BePbGe2P4 (I-4), cell parameters taken from BeCdGe2P4; HISS; D(E) averaged from about 0.2 eV below to about 0.2 eV above E_F 0.354 states/eV per atom
Ca2GeO4 (Ama2); LDA; computed electronic band gap 3.48 eV
MgYPdAg (F-43m); r²SCAN; D(E) averaged from about 0.2 eV below to about 0.2 eV above E_F 0.617 states/eV per atom; average v_F 6.352 10⁵ m/s; isotropically averaged Drude plasma energy 6.149 eV; (ρλ)_avg over directions 9.239 10⁻¹⁶ Ω m²
In4BiSb3 (I4mm); HSE; D(E) averaged from about 0.4 eV below to about 0.4 eV above E_F 0.280 states/eV per atom; maximum phonon frequency at Γ (simulation cell) 154.9 1/cm; E_mix (ref. InBi and InSb, both P4/nmm) 2.490 meV/atom
CdLaLuSiO6 (R3); GGA-PBEsol; harmonic average of the effective mass of holes over crystal directions 2.269 m₀; Hill-averaged shear modulus G_H 57.85 GPa; Hill Young's modulus E_H 154.4 GPa; c11 274.1 GPa; c12 137.1 GPa
VMnAl2 (F-43m); GGA-PBEsol; computed minimum direct band gap 0.560 eV
InAl2N3 (P3m1), -1% uniaxial strain along [0001]; PET-OMat-S (machine-learned potential); cell volume per atom 12.3 A^3/atom
CGSe (CuGaSe2) (P3m1); LDA; D(E) averaged from about 0.2 eV below to about 0.2 eV above E_F 0.193 states/eV per atom
K3Ta2BiO9 (P-3m1), under biaxial strain of +2.25% in the (0001) plane; HSE; computed electronic band gap 2.75 eV
silver(I) cyanide (AgCN) (P6mm); r2SCAN+D3(BJ); cell volume per atom 16.7 A^3/atom
Ga3InN3As (P3m1); r²SCAN; wavenumber of the lowest-lying optical phonon at the Brillouin zone centre (negative if imaginary) 35.71 1/cm
CaY2SnO6 (R3), +4.5% biaxial strain in the (10-10) plane, other dimensions held; MACE-MPA-0 (machine-learned potential) (remark: without LO-TO splitting); maximum zone-center phonon frequency (no LO-TO splitting) 514 1/cm
GaAlNAs (Cc); r²SCAN; mass density 4.865 g cm⁻³; average nearest-neighbour interatomic distance 2.071 Å; unit-cell edge length a 7.165 Å; lattice constant b 7.159 Å; c lattice constant 6.062 Å; β angle of the conventional unit cell 125.4 °
ordered Sc0.25In0.25Al0.5N (R-3m); SOGGA; bulk elastic modulus 227 GPa
ordered K0.5Na0.5ZnAs (P-3m1); SOGGA; wavenumber of the lowest-lying optical phonon at the Brillouin zone centre (negative if imaginary) 48.45 1/cm
ZrCu2Cd (Fm-3m), cell parameters taken from ZrCu2Ga; r²SCAN; D(E) averaged from about 0.2 eV below to about 0.2 eV above E_F 0.313 states/eV per atom; average v_F 6.032 10⁵ m/s
PoCl (C2/m), under biaxial strain of +2.25% in the (001) plane; HSE06+D3(BJ); wavenumber of the lowest-lying optical phonon at the Brillouin zone centre (negative if imaginary) 33.66 1/cm
InYScAl (F-43m); HISS; computed electronic band gap 0.00 eV
Ni4Ag (C2/m); HSEsol; computed electronic band gap 0.00 eV
ordered K0.5Na0.5NbO3 (R3m); mBEEF; formation energy per atom -2.77 eV atom⁻¹
Al3PAsSb (P3m1); GGA-PBEsol (remark: without LO-TO splitting); maximum zone-center phonon frequency (no LO-TO splitting) 435 1/cm
BaAg2HfSe2S2 (C2); r²SCAN; electron band mass 0.69 m₀
SrYPt2Zn2 (P-3m1); r²SCAN (remark: without LO-TO splitting); maximum zone-center phonon frequency (no LO-TO splitting) 201 1/cm
MgLa2TiO6 (C2/m); r2SCAN+D3(BJ); cell volume per atom 12.0 A^3/atom; vs measured: MgLa2TiO6 (P21/c): volume 12.10 Å³/atom (diffraction)